{"formula": "MgZnPI", "case": "free-standing 2D crystal, +3% uniaxial strain in its plane, at right angles to a shortest lattice vector, other dimensions held", "xc": "HSE06@PBE", "remark": "doubtful", "CBM depth below vacuum [eV]": 1.89}
{"formula": "rhombohedral BiAsCr2O6", "sg": "R3", "xc": "r²SCAN", "net magnetic moment μ [Bohr magnetons per atom]": 0.60}
{"formula": "cubic YAu2Cd", "sg": "Fm-3m", "xc": "AM05", "DOS within ~0.2 eV of EF [states/eV per atom]": 0.521, "average Fermi velocity [10⁵ m/s]": 7.316}
{"formula": "orthorhombic YScSb4", "sg": "Amm2", "xc": "PET-OMat-S (machine-learned potential)", "cell volume per atom [Å^3/atom]": 26.0}
{"formula": "orthorhombic carborundum (SiC)", "sg": "Pmma", "xc": "PW91", "cell volume per atom [Å^3/atom]": 10.9, "measured": "SiC (R3m): volume = 10.35 Å³/atom (diffraction)"}
{"formula": "hexagonal NbMoS4", "sg": "P-6m2", "xc": "PBE+D3(BJ)", "density ρ [g/cc]": 4.896, "nearest-neighbor distance averaged over all atoms [Å]": 2.432, "unit-cell parameter a [Å]": 3.224, "c-axis length [Å]": 11.95, "average Nb-site bond length (6 nearest neighbors) [Å]": 2.449}
{"formula": "monoclinic ZrSnSe4", "sg": "P2/m", "xc": "rev-vdW-DF2", "density ρ [g/cc]": 5.615, "nearest-neighbor distance averaged over all atoms [Å]": 2.711, "unit-cell parameter a [Å]": 6.064, "b lattice parameter [Å]": 3.793, "c-axis length [Å]": 6.765, "β angle of the conventional unit cell [deg]": 92.04}
{"formula": "ε-iron monosilicide", "case": "at 6 GPa", "xc": "HSE", "remark": "doubtful: the step to a band edge, which was taken from another method's bands, may not hold here", "calculated lowest direct bandgap [eV]": 1.406, "measured": "FeSi (cubic FeSi (B20), P213) at ambient pressure: smallest direct gap = 0.07 eV (single crystal, 7 K, spectroscopic ellipsometry)"}
{"formula": "SiGe5P8", "sg": "Pm", "case": "at 4 GPa", "xc": "AM05", "cell volume per atom [Å^3/atom]": 20.6}
{"formula": "rhombohedral MnCo3PbGa3", "sg": "R3", "xc": "r2SCAN+rVV10", "maximum local spin moment [μB]": 3.460}
{"formula": "tetragonal ordered Ta0.5Nb0.5Co3", "sg": "P4/mmm", "xc": "GGA-PBEsol", "unit-cell parameter a [Å]": 3.585, "c-axis length [Å]": 7.170, "density ρ [g/cc]": 11.31, "nearest-neighbor distance averaged over all atoms [Å]": 2.534, "minimum first-shell distance around Ta [Å]": 2.535, "maximum distance from Ta to its first-shell neighbors [Å]": 2.537}
{"formula": "tetragonal Sr2FePtO6", "sg": "P4/mmm", "xc": "PW91", "net magnetic moment μ [Bohr magnetons per atom]": 0.47}